Q: What does RPBE give for NaCl-type samarium(II) sulfide (explicit 4f valence electrons)?
A: The local spin moment on Sm is 5.68 μ_B.

Task: estimate the LAK result for HgCl2 (Pnma).
Answer: average volume per atom 28 A^3/atom
When HgCl2 (Pnma) is measured, the volume is 27.37 Å³/atom (diffraction).

Task: estimate the PBE0 result for Li<sub>2</sub>PbGeS<sub>4</sub> (#121) (r2SCAN-optimized structure).
Answer: computed E<sub>g</sub>^dir 3.74 eV

Q: What does DFT (PBE) give for chromium heminitride (#162)?
A: The lattice parameter a is 4.774 Å and the c is 4.462 Å.
When it is measured, a = 4.81 Å (hexagonal).

Task: estimate the optB88-vdW result for benitoite-type BaTiSi<sub>3</sub>O<sub>9</sub>.
Answer: formation energy per atom -3.2 eV per atom

Q: What does PBE0 give for B2 TiCo (#221)?
A: The lattice parameter a is 3.018 Å.
Measurements on it find a = 2.986 Å (CsCl type).

Q: What does BLYP give for Ba<sub>4</sub>Cu<sub>3</sub>Ge<sub>20</sub> clathrate?
A: The formation energy per atom is -0.3 eV per atom.

Task: estimate the HSE06+D3 result for NaInSe<sub>2</sub> (#166).
Answer: computed E<sub>g</sub>^dir 2.19 eV

Q: What does r²SCAN+D3 give for B2 YMg (#221)?
A: The shear modulus (isotropic average) is 25.9 GPa, the Young's modulus of a randomly oriented polycrystal is 65.2 GPa, the Poisson's ratio of a randomly oriented polycrystal is 0.261, the C<sub>11</sub> is 60.2 GPa, the C<sub>12</sub> is 38.0 GPa and the C<sub>13</sub> is 38.0 GPa.
In experiments on it, the shear modulus is 26.8 GPa (Voigt average from measured stiffnesses), the C11 is 53.3 GPa and the C12 is 36.4 GPa.

Task: estimate the LAK result for lithium caesium sulphate (#62).
Answer: formation energy per atom -2.1 eV per atom

Task: estimate the optB88-vdW result for Ca<sub>4</sub>Al<sub>6</sub>WO<sub>16</sub> (#217).
Answer: lattice parameter a 9.393 Å
When it is measured, a = 9.29 Å (diffraction).

Q: What does revPBE give for dilead trioxide (#14)?
A: The lattice parameter a is 7.775 Å, the b lattice parameter is 5.810 Å, the c is 8.079 Å and the angle between the a and c axes is 112.43 degrees.

Task: estimate the revPBE result for CuCd(SeO3)2 (P21/c) (remark: it relaxed far from the starting structure).
Answer: computed electronic band gap 1.0 eV

Q: What does DFT-LDA give for indium monoarsenide?
A: The longitudinal acoustic velocity (v<sub>L</sub>) is 4.12 km/s, the shear-wave speed is 2.21 km/s and the Debye temperature (Θ<sub>D</sub>) is 242 K.
When it is measured, the longitudinal speed of sound is 4.28 km/s, the transverse speed of sound is 2.35 km/s and the Debye temperature is 251 K (zincblende, calorimetric, low-temperature limit).

Q: What does DD-RSH-CAM with spin-orbit coupling give for Zn<sub>2</sub>In<sub>2</sub>S<sub>5</sub> (#160) (r2SCAN+rVV10 optimized structure)?
A: The computed E<sub>g</sub>^dir is 1.19 eV.
In experiments on it, the band gap is 2.65 eV (IIIa, 77 K, direct, E perpendicular to c, reflection).

Task: estimate the DFT-LDA result for pyrochlore Sn<sub>2</sub>Ta<sub>2</sub>O<sub>7</sub>.
Answer: lattice parameter a 10.512 Å
As measured, it has a = 10.48 Å (diffraction).